P4S9 (P2_1/c, #14) (+2% uniaxial strain along [100]) was studied in r2SCAN+D4, where its volume equals 25.4 Å³/atom. In the lab, unstrained P4S9 (P21/c) shows a volume of 25.03 Å³/atom (diffraction).
Within PET-OMat-S (machine-learned potential), Zr3WSe6 (R-3, #148) is found to have a shear modulus (Hill average) of 43.09 GPa, a Young's modulus (Hill average) of 108.4 GPa, an elastic constant C11 of 114.2 GPa, an elastic constant C12 of 37.82 GPa, an elastic constant C13 of 63.68 GPa and an elastic constant C33 of 117.8 GPa.
FeIn4 (Im-3m) was studied in HSEsol (remark: doubtful), where its bulk modulus equals 59 GPa.
CoPtBr6 (C2/m) (spins alternating (010) planes) was studied in DFT (r2SCAN), where its magnetic moment equals 0.00 μB/atom.